At the HSE06+D3 level, Mg2CdI6 in C2/m, no. 12 shows a lattice constant a of 18.67 Å, a lattice constant b of 4.194 Å, a lattice constant c of 8.615 Å, a density of 4.708 g/cm³, a mean distance to the nearest neighbour of 2.927 Å and a β of the conventional cell of 105.3 °.
According to GGA-PBEsol, AlB2-type vanadium diboride has a density of states within about 0.2 eV of the Fermi level of 0.394 states/eV per atom and a mean Fermi velocity of 5.022 10⁵ m/s.
At the r²SCAN level, Pd5AuBi4 in Immm, no. 71 shows a volume of 21 Å³ per atom.
At the r²SCAN level, Ag3InSnBi in R3, no. 146 (+4.5% shear, axes [0001] and [1-100]) shows a density of states within about 0.2 eV of the Fermi level of 0.343 states/eV per atom.
According to HSE12s, TaNb2W4Cu in R-3m, no. 166 has a density of states within about 0.2 eV of the Fermi level of 0.473 states/eV per atom.
At the r2SCAN-L level, Pd3Pt in P6_3/mmc, no. 194 shows a density of states within about 0.2 eV of the Fermi level of 2.098 states/eV per atom.
According to GGA-PBEsol, potassium bicarbonate (KHCO3) in P-1, no. 2 (remark: doubtful) has a hole mass (harmonic mean over directions) of 3.086 m_e.
At the r²SCAN level, NbPd2CoSi4 in Pm, no. 6 shows a density of states within about 0.2 eV of the Fermi level of 0.344 states/eV per atom.
According to GGA-PBEsol, iron(II) sulfide (FeS) in P6_3/mmc, no. 194 (keeping the VS lattice) has a net moment of 1.0 μB per atom.
According to PBEsol+SOC, HoTeH in P-6m2 (remark: not the ground state) has a density of states within about 0.2 eV of the Fermi level of 1.535 states/eV per atom, a largest spin moment on one atom of 3.599 μB and a largest orbital moment on one atom, in size of 4.025 μB.
At the GGA-PBEsol level, In3Y4BN8 in P3m1, no. 156 (P = 2.5 GPa) (remark: doubtful: the gap is so narrow that the bands may be inverted) shows a mean electron mass of 0.12 electron masses.
According to MS-PBEl, Co2CuPtNi2Si6 in Pm, no. 6 (remark: doubtful: it includes the strain energy of another functional's geometry) has an energy of formation of -0.2 eV per atom.
At the DSH level, C8H22N2O20 in P-1 (at 1.5 GPa) (remark: doubtful: the cell's symmetry or starting geometry may have kept it from a lower structure) shows a calculated smallest direct gap of 7.500 eV. Measurements on C8H22N2O20 (P-1) at ambient pressure find an optical gap of 4.01 eV.
According to SevenNet-0 (machine-learned potential), Zr2Sn in P63/mmc has a bulk modulus of 106 GPa.
At the r²SCAN level, Fe7Si in I4/mmm shows a net moment of 2.2 μB per atom.
At the r²SCAN level, Hf3Zr6Ti3Fe2Se4 in P31m, no. 157 shows a volume of 18 Å³ per atom.
According to HSE, dibarium ferrite (Ba2Fe2O5) in P4/mmm, no. 123 (magnetic ordering: 90° spiral) has a net moment of 0.0 μB per atom.
According to r²SCAN, NaBi in P63/mmc has a density of 6.345 g/cm³, a mean distance to the nearest neighbour of 3.014 Å, a lattice constant a of 4.982 Å, a lattice constant c of 5.648 Å and a mean distance from the Na site to its 8 nearest neighbours of 3.109 Å. In the lab, NaBi (P4/mmm) shows a density of 6.65 g/cm³ (X-ray).
At the RPA@r2SCAN level, HfTiW2Si4 in Pmmm, no. 47 shows an energy of formation of -0.1 eV per atom.
At the TASK level, C4O2Se4 in P2_1/c, no. 14 shows a mean electron mass of 3.53 electron masses.
At the TM level, Ge2Si2C in Imm2 (-2.4% biaxial strain in the (100) plane) shows a density of states within about 0.2 eV of the Fermi level of 0.069 states/eV per atom.
According to r2SCAN+D4, CH7N7O4 in Pc, no. 7 (-0.75% (001) biaxial strain) has a calculated smallest direct gap of 2.667 eV.
According to LAK, K2AgBr7 in I4/mmm has an energy of formation of -1.0 eV per atom.
At the r²SCAN level, YScN2 in R-3m shows a lowest optical phonon at the zone centre (negative if imaginary) of 168.2 cm⁻¹.
According to r²SCAN, Ir2CoPdSi2 in P3m1, no. 156 (-2% (0001) biaxial strain) has a lattice constant a of 3.958 Å, a lattice constant c of 11.52 Å, a density of 12.88 g/cm³, a mean distance to the nearest neighbour of 2.409 Å, a shortest distance from Co to its first shell of neighbours of 2.304 Å and a longest distance from Co to its first shell of neighbours of 2.898 Å.
According to HSE, Pb3GeS3Se in R3m has a calculated smallest direct gap of 0.786 eV.
At the SevenNet-0 (machine-learned potential) level, LaAu5 in F-43m, no. 216 shows a longitudinal speed of sound in a polycrystal of 2.911 km/s, a transverse speed of sound in a polycrystal of 1.014 km/s and an elastic Debye temperature of 124.3 K.
According to HSE, CrRu2Rh6 in C2/m (+2.4% biaxial strain in the (001) plane) has a calculated band gap of 0.0 eV.
At the rVV10 level, C4F6 in R-3m, no. 166 (+3% (0001) biaxial strain) (remark: without LO-TO splitting) shows a top optical phonon of 2316 cm⁻¹.
According to vdW-DF-cx, NaFeP in P4/nmm, no. 129 has an elastic constant C33 of 60.42 GPa, an elastic constant C44 of 34.06 GPa, a Poisson's ratio (Hill average) of 0.208, a longitudinal speed of sound in a polycrystal of 5.452 km/s, a transverse speed of sound in a polycrystal of 3.308 km/s and an elastic Debye temperature of 432.4 K.
According to r²SCAN, H4MnO2Cl2 in C2/m, no. 12 (uniaxially strained by -3% along [001]) (remark: not the ground state) has a longest distance from H to its first shell of neighbours of 0.976 Å and a mean transverse strain of 0.878 %.
At the PET-MAD-S 1.6 (machine-learned potential) level, Mg3Zn3S4Se2 in P3m1, no. 156 (uniaxially strained by +2% along [1-100]) shows a volume of 22 Å³ per atom.